Computed values

[r²SCAN+U] CoFe3In4O12 (P21/m, No. 11): density = 6.20 g/cm³, energy above competing phases = 33 meV/atom
[r²SCAN+rVV10] K2Hg3Sn2 (R-3m), (01-15) surface: work function = 3.09 eV
[r²SCAN+rVV10] In23C40F37 (P-1, No. 2): density = 4.42 g/cm³, energy above competing phases = 19 meV/atom, cohesive energy = 5.40 eV/atom, states at Fermi level = 0.00 per eV per atom
[r2SCAN] Ba3B16O8 (C2, No. 5): bulk modulus = 149 GPa
[r2SCAN] Sr2LaTaO6 (Pc, No. 7): calculated band gap = 4.60 eV
[r²SCAN+rVV10] MgCdAs8 (P-1, No. 2), (100) slab: ionization energy = 3.99 eV
[r²SCANh] MnHfO3 (R-3, No. 148): volume = 12.1 Å³ per atom
[diffusion Monte Carlo on cohesion (with LDA's fixed nodes, against r²SCAN)] alpha-quartz silicon(IV) oxide: correction by diffusion Monte Carlo to the cohesive energy = 0.07 eV per atom
[r2SCAN] Mn3Co2Ge5 (P2/m, No. 10): formation energy = -0.08 eV per atom
[HSE06] Ca2Ru2O7 (Ima2, No. 46): calculated band gap = 1.71 eV
[r2SCAN] Ni3Pd2Cu (P4/mmm, No. 123): density = 10.22 g/cm³, energy above competing phases = 53 meV/atom, cohesive energy = 4.34 eV/atom, states at Fermi level = 0.95 per eV per atom
[r2SCAN] FeCoAl4 (F222, No. 22): magnetic moment = 0.17 μB per atom
[HSE06] dinickel boride (Ni2B) (P6222, No. 180): bulk modulus in HSE06 = 274 GPa, shear modulus in HSE06 = 98 GPa, Young's modulus in HSE06 = 262 GPa; vs experiment: Ni2B (I4/mcm): bulk modulus 236.8 GPa (powder, high-pressure X-ray diffraction)
[r²SCAN+rVV10] NiCu2GeP4 (P21, No. 4): density = 5.11 g/cm³, energy above competing phases = 68 meV/atom, states at Fermi level = 0.26 per eV per atom
[G0W0@HSE06 with spin-orbit coupling] ZnGeSb2 (R3m, No. 160), start: HSE06: margin of the class by G0W0 = 0.01 eV, inversion energy by G0W0 (negative if inverted) = -0.01 eV, lasting inversion energy by G0W0 = -0.01 eV
[r²SCAN+rVV10] K2TiO2Se (Cmcm, No. 63): density = 3.33 g/cm³, energy above competing phases = 16 meV/atom, cohesive energy = 4.87 eV/atom